DFT results

With HSE03, we obtain for monoclinic Bi₄S₃Te₃ [Cm, #8] (+3% biaxial strain parallel to (0001)) a theoretical smallest direct gap of 0.468 eV. As measured, unstrained Bi2Te1.5S1.5 (alloy, R-3m) has a band gap of 0.2 eV (ARPES at 10-80 K).

With HSE, we obtain for BiPTe2S4 [P1] (at 2 GPa) (remark: doubtful: the cells may differ in a second way, such as a distortion that only some of them made, so their differences needn't come from the stated change) a theoretical smallest direct gap of 1.861 eV.

With DFT-LDA, we obtain for tetragonal SrGeTe₂ [P4/mmm, #123] (at the lattice parameters of CaGeTe₂) a theoretical smallest direct gap of 0.943 eV.

Calculations on monoclinic Lu₂C₂N₄O [C2/c, #15] with HSE yield a theoretical smallest direct gap of 5.151 eV.

Calculations on Bi2Se3 [P31c] with r2SCAN+rVV10 yield a theoretical smallest direct gap of 0.944 eV. In experiments on Bi2Se3 (quintuple-layer structure, R-3m), the band gap is 0.3 eV (ARPES).

With r2SCANh, we obtain for rhombohedral ScSiSe₃ [R-3, #148] (+3% biaxial strain parallel to (0001)) a theoretical smallest direct gap of 2.240 eV.

With rVV10, we obtain for Ta2SnO6 [C2/c] (+2% uniaxial strain along [010]) a theoretical smallest direct gap of 2.354 eV.

Calculations on orthorhombic HgZnCdMgSe₄ [Pmm2, #25] with DD-RSH-CAM yield a theoretical smallest direct gap of 1.733 eV.